Computed values

| Compound | Symmetry | Case | observed | Theory | Bulk modulus B0 [GPa] |
|---|---|---|---|---|---|
| zinc(II) oxide | P4_2/mnm, No. 136 | - | ZnO (wurtzite, P63mc): bulk modulus = 142.4 GPa | PET-MAD-S 1.6+D3(BJ) (machine-learned potential) | 140 |
| Ba2Pd4PAs3 | P4mm, No. 99 | - | - | PET-OMat-S (machine-learned potential) | 59 |
| Ga2AlP2Sb | P3m1 | - | - | GGA-PBEsol | 70 |
| molybdenum | - | - | bulk modulus = 271 GPa | r²SCAN | 274 |
| Cd3Be3SSe5 | P3m1, No. 156 | - | - | PET-OMAD-S (machine-learned potential) | 61 |
| ScGaAl2N4 | P2/m | - | - | GGA-PBEsol | 237 |
| Mn4Ni3Pd | Im-3m, No. 229 | - | - | MACE-MPA-0 (machine-learned potential) | 163 |
| Sn5Si3 | P3m1 | - | - | GFN1-xTB (tight binding) | 51 |
| boron arsenide | P-6m2, No. 187 | - | BAs (cubic, F-43m): bulk modulus = 148 GPa | rev-vdW-DF2 | 60 |
| AlInO3 | R3c, No. 161 | - | - | LDA | 194 |
| GaAlSb2 | Pmc2_1, No. 26 | - | - | GGA-PBE | 47 |
| Li2PbPAs | P4mm, No. 99 | - | - | PET-OMAD-S (machine-learned potential) | 42 |
| SiGe | P6_3/mmc, No. 194 | - | - | GFN1-xTB (tight binding) | 105 |
| Ca3Mg3N4 | P2/m, No. 10 | - | - | PET-OMat-S (machine-learned potential) | 74 |
| Li2YBiS4 | C2/m, No. 12 | - | - | SevenNet-l3i5+D3(BJ) (machine-learned potential) | 51 |
| CdZnSe2 | R3m, No. 160 | - | - | PBE+D4 | 55 |
| rutile stannic oxide | P4_2/mnm, No. 136 | - | bulk modulus = 212.3 GPa (cassiterite (rutile structure), 298 K, adiabatic) | GGA-PBE | 153 |
| 1T-SnSe2 | P-3m1 | - | - | PBE+D3(BJ) | 35 |
| B2 CoAl | Pm-3m | on the lattice of CoFe | unstrained CoAl (Pm-3m): bulk modulus = 162 GPa | GGA-PBE | 185 |
| NiAg4 | C2/m, No. 12 | - | - | EAM (force field) | 116 |
| CSiO4 | C222_1, No. 20 | - | - | SevenNet-l3i5+D3(BJ) (machine-learned potential) | 49 |
| SnTe | R-3m | on the lattice of GeTe | unstrained SnTe (cubic, Fm-3m): bulk modulus = 43.5 GPa (300 K) | GGA-PBEsol | 92 |
| W5Mo3 | P2, No. 3 | - | - | EAM (force field) | 298 |
| spinel ZnIn2O4 | Fd-3m | - | - | SevenNet-0 (machine-learned potential) | 135 |